{"compound": "Lu2CrTh3O12", "space_group": "Cmmm", "method": "r2SCAN", "magnetization M [μB/atom]": 0.00}
{"compound": "Cd1 S4 Si1 Tl2", "space_group": "I4̄2m, tetragonal", "method": "r2SCAN+rVV10", "magnetization M [μB/atom]": 0.00}
{"compound": "ordered AgCu₂TaTe₀.₅Se₃.₅", "space_group": "Cm, monoclinic", "method": "r2SCAN+rVV10", "formation energy per atom [eV per atom]": -0.50}
{"compound": "Re2 Ti1 W5", "space_group": "R3̄m, rhombohedral", "method": "r2SCAN", "crystal density [g/cm3]": 17.90, "decomposition energy (negative if stable) [meV atom⁻¹]": 38, "atomisation energy per atom [eV per atom]": 7.61, "electronic DOS g(EF) [per eV per atom]": 0.41}
{"compound": "LiLu2AgMg8S12", "space_group": "F222", "method": "r2SCAN", "formation energy per atom [eV per atom]": -1.70}
{"compound": "Ag5 Cu1 O8", "space_group": "P1̄, triclinic", "method": "r2SCAN+U", "average volume per atom [Å3/atom]": 12.5}
{"compound": "Bi4 La3 Li3 (100) surface", "space_group": "I4̄3d, cubic", "method": "r2SCAN", "specific surface energy [J m-2]": 0.62}
{"compound": "ordered FeSe₁.₅S₀.₅", "space_group": "P2₁, monoclinic", "method": "HSE06", "calculated Eg (direct) [eV]": 1.57}
{"compound": "Na2LiTaNb2O6", "space_group": "P3m1", "system": "(11-20) surface", "method": "r2SCAN", "ionization potential [eV]": 2.58}
{"compound": "Na1 Pt2 S3 (0001) surface", "space_group": "P6₃mc, hexagonal", "method": "r2SCAN+rVV10", "specific surface energy [J m-2]": 0.35}
{"compound": "C1 Ca2 Mg2 N4", "space_group": "R3̄m, rhombohedral", "method": "an optimally tuned hybrid (PBE-based)", "calculated band gap indirectness (E_dir − Eg) from the optimally tuned hybrid [eV]": 0.16, "optimally tuned short-range exact-exchange fraction [%]": 22.7, "spread Ω of the Wannier function used in the optimal tuning [Å²]": 1.81}
{"compound": "Cr5Si3", "space_group": "I4/mcm", "method": "r2SCAN", "G-modulus [GPa]": 124, "Young's modulus [GPa]": 287}
{"compound": "C1 Re2 W2", "space_group": "P3̄m1, trigonal", "method": "r2SCAN", "average volume per atom [Å3/atom]": 13.5}
{"compound": "Na₄SnO₄ (sodium orthostannate)", "space_group": "P1̄, triclinic", "method": "r2SCAN", "calculated band gap [eV]": 2.75}
{"compound": "CaB₂O₄ (calcium metaborate)", "space_group": "C2/c, monoclinic", "method": "r2SCAN", "average volume per atom [Å3/atom]": 11.0, "experimental value": "CaB2O4 (Pccn): volume = 10.35 Å³/atom (diffraction)"}
{"compound": "Hg2 P2 S1 Si1", "space_group": "I4̄m2, tetragonal", "method": "r2SCAN", "bulk modulus K [GPa]": 72}
{"compound": "Ag7 Ge2 Pd2 Ru4 Si1 Zn2", "space_group": "P4/mmm, tetragonal", "method": "phonons alone in PBEsol, at 300 K", "electron mean free path λ (300 K) [nm]": 20.7}
{"compound": "Ge2 N10 Sc2 Ti5", "space_group": "P3̄m1, trigonal", "method": "r2SCAN+rVV10", "formation energy per atom [eV per atom]": -1.58}
{"compound": "Al1 Be3 P1 Se3 (010) surface", "space_group": "Pmc2₁, orthorhombic", "method": "r2SCAN", "ionization potential [eV]": 5.94}
{"compound": "BaLaGa3O7", "space_group": "Cmm2", "system": "(111) surface", "method": "r2SCAN", "specific surface energy [J m-2]": 1.10}
{"compound": "Tl4MgNb2O8", "space_group": "P-31m", "method": "r2SCAN with independent particles and HSE06's gap, at 589 nm", "double refraction at 589 nm (if that is longer than the direct-gap wavelength)": 0.012, "refractive index n at 589 nm (below the direct band gap)": 2.18}
{"compound": "Bi1 Sc2 Se1", "space_group": "P6₃/mmc, hexagonal", "method": "r2SCAN", "ρ(300 K) [μΩ-cm]": 50.6}
{"compound": "CdGa2SiP4", "space_group": "I-42m", "method": "r2SCAN", "formation energy per atom [eV per atom]": -0.40}
{"compound": "Cd3 Sb4 Sr3", "space_group": "I4̄3d, cubic", "method": "r2SCAN", "average volume per atom [Å3/atom]": 30.0}
{"compound": "LiVRuSi", "space_group": "F-43m", "method": "r2SCAN", "orientationally averaged coefficient of linear thermal expansion αL at room temperature from fully quasiharmonic r²SCAN calculations [ppm/°C]": 8.0, "r²SCAN fraction of the positive part of CTE(300 K) compensated by modes with γi < 0 [%]": 0.00}
{"compound": "Se1 Ta2", "space_group": "P4/nmm, tetragonal", "method": "optB86b-vdW", "crystal density [g/cm3]": 12.93, "electronic DOS g(EF) [per eV per atom]": 0.652}
{"compound": "C6 Na2 Ni1", "space_group": "P4/mmm, tetragonal", "method": "HSE06", "remark": "without LO-TO splitting", "highest optical phonon frequency at Γ [cm-1]": 2107}
{"compound": "Cu3HgZn2GaSiTe8", "space_group": "P-4", "method": "HSE06", "calculated band gap [eV]": 0.95}
{"compound": "LiCaMgAlS4", "space_group": "Pc", "method": "r2SCAN", "calculated Eg (direct) [eV]": 4.34}
{"compound": "ordered Ge₂.₅Si₃.₅As", "space_group": "P3m1, trigonal", "method": "r2SCAN+D4", "G-modulus [GPa]": 40, "Young's modulus [GPa]": 96}
{"compound": "Ca1 F1 Sr1", "space_group": "P4/nmm, tetragonal", "method": "r2SCAN, from the optical spectrum", "Drude plasma frequency [eV]": 1.72}
{"compound": "M-fergusonite terbium niobate (010) surface", "method": "r2SCAN", "specific surface energy [J m-2]": 0.83}